Simulation summary

LaScSi₂O₇ (C2) by DFT-r2SCAN → CBM effective mass 2.15 m_e
wurtzite lithium chloride by RPBE → volume 22.7 Å^3/atom; vs experiment: LiCl (Fm-3m): volume 17.00 Å³/atom (diffraction)
Ag₂In₂Sn intermetallic (Cm) by AM05 (remark: doubtful: the k-mesh, or the interpolation on it, may be too coarse) → electronic density of states near the Fermi level (within about 0.2 eV) 0.369 states/eV per atom
ZnHgSTe (R3m) by DFT-PBE (remark: doubtful: it includes the strain energy of another functional's geometry) → formation energy -0.36 eV atom⁻¹
SiWO₅ (Pm), biaxially strained by +1.5% in the (001) plane by DFT-PBE (remark: doubtful) → hole effective mass m_h* harmonically averaged over directions 3.733 m_e
InAlO₃ (indium aluminum oxide) (Pm-3m) by LAK → calculated E_g 0.00 eV
zirconium titanate (I-4m2), uniaxial strain ε = -3% along [001] by rigid-ion Morse (force field) (remark: without LO-TO splitting) → highest optical phonon frequency at Γ 933 cm⁻¹; vs experiment: unstrained ZrTiO4 (zirconium titanate, Zr/Ti disordered, Pbcn): highest zone-centre phonon 790 cm⁻¹ (powder, Raman spectroscopy)
Ti₃Sn intermetallic (Pm-3m) by revPBE → volume 18.4 Å^3/atom
butter of antimony (P6₃) by DFT-HSE06 → calculated minimum vertical band gap 4.202 eV
Rb5AgTe3 (P-62m), at 1 GPa by DFT-r2SCAN → volume 44.6 Å^3/atom
GaAlS₃ (gallium aluminum sulfide) (Imma) by DFT-PBEsol → volume 18.0 Å^3/atom
HfTi₃O₈ (hafnium titanium oxide) (Cmmm), biaxially strained by +1% in the (001) plane by DFT-PBE → calculated minimum vertical band gap 2.145 eV
Pb2SSe (Pmm2) by revPBE → calculated minimum vertical band gap 0.721 eV; vs experiment: PbS0.5Se0.5 (alloy, Fm-3m): band gap 0.33 eV (300 K)
zinc-blende SiGe, biaxially strained by -0.75% in the (001) plane by DFT-PBE → CBM effective mass 0.27 m_e
Ga3AlN4 (P3m1), +2.4% shear strain between [0001] and [1-100] by PBE0@PBE → calculated E_g 4.12 eV; vs experiment: Al0.25Ga0.75N (alloy): optical gap 4.2 eV (film, nanostructure, 10 K, approximate absorption edge, waveguide layer in GaN quantum dot heterostructure, photoluminescence excitation)
Pb2ZrTiO6 (P4/mmm), at 12 GPa by DFT-PBE → volume 12.8 Å^3/atom
K₃TiF₇ (potassium titanium fluoride) (P4/mbm) by PET-MAD-S 1.6 (machine-learned potential) → volume 15.7 Å^3/atom
soda ash (C2/m), biaxially strained by +1.2% in the (001) plane by DFT-PBE → lowest optical phonon frequency at Γ (imaginary shown as negative) -82.10 cm⁻¹, average high-frequency dielectric constant 2.320, directionally averaged long-wavelength refractive index 1.523; vs experiment: unstrained Na2CO3 (C2/m): refractive index 1.535 (powder)
CaF2 (Pmc21) by vdW-DF → volume 14.8 Å^3/atom; vs experiment: CaF2 (Fm-3m): volume 13.50 Å³/atom (100 K, diffraction)
YAlGe (Cmcm) by SevenNet-l3i5 (machine-learned potential) → formation energy -0.67 eV atom⁻¹
Hf2ZrRuN4 (Pmmm) by DFT-r2SCAN → volume 11.3 Å^3/atom
TiSnS₂Se₂ (P3m1) by PBE+D3(BJ) → volume 22.2 Å^3/atom
Hf₂S₃Se, ultrathin sheet by DFT-PBEsol → valence band maximum below the vacuum level 5.94 eV
MgZnO₂ (magnesium zinc oxide) (R-3m), R-3m-ordered, unlike-pair fraction 12% by PBE+D3(BJ) → calculated E_g 1.51 eV; vs experiment: MgZnO2 (alloy, P63mc): band gap 4.5 eV (film)